DFT-r2SCAN run on La2(CN2)F4 (No. 166) finished: highest vibration at Γ, without the longitudinal shift = 2097 cm⁻¹, strongest Raman line between 120 and 400 cm⁻¹ = 168 cm⁻¹, scattering efficiency of the strongest Raman line between 120 and 400 cm⁻¹ = 411.5 10⁻⁹ per cm and steradian, scattering efficiency of all the Raman lines between 120 and 400 cm⁻¹, longitudinal ones aside = 517.8 10⁻⁹ per cm and steradian, share of the strongest Raman line between 120 and 400 cm⁻¹ in the spectrum's area = 58 %
r2SCAN+rVV10 run on CsGeClF2 (No. 11) finished: density = 3.71 g/cm³, energy above competing phases = 61 meV/atom, cohesive energy = 3.90 eV/atom
r2SCAN+rVV10 run on BeP2O6 (Aea2) finished: net moment = 0.0 μB/atom
DFT-HSE06 run on AgIn5Te8 (No. 111) finished: calculated band gap = 1.1 eV; vs measured: band gap 1.11 eV (optical)
G0W0 with the Wannier-Mott model (from r2SCAN) run on Mg3Si2Te6 (No. 163) finished: energy of the lowest direct exciton by G0W0 and the Bethe-Salpeter equation = 2.50 eV
DFT-r2SCAN run on SrCd2O3 (R3m) finished: density = 6.43 g/cm³, energy above competing phases = 94 meV/atom, cohesive energy = 3.82 eV/atom
r2SCAN+rVV10 run on monoclinic PdSe2 finished: volume = 20 Å³/atom; vs measured: PdSe2 (Pbca): volume 21.20 Å³/atom (diffraction)
DFT-HSE06 run on CsCuS (No. 63) finished: calculated band gap = 2.7 eV
DFT-r2SCAN run on LiCu2Br3 (No. 44) finished: energy of formation = -0.8 eV/atom
DFT (LDA) run on Y2SI2 (No. 164) finished: density = 5.54 g/cm³, states at Fermi level = 0.28 per eV per atom
phonons alone in r2SCAN, at 300 K run on CoNiSi4 (No. 166) finished: mean free path of electrons at 300 K in r2SCAN = 23.1 nm
r2SCAN+rVV10, averaged at 300 K run on Tl2BaS2 (No. 166) finished: mean hole mass = 0.43 mₑ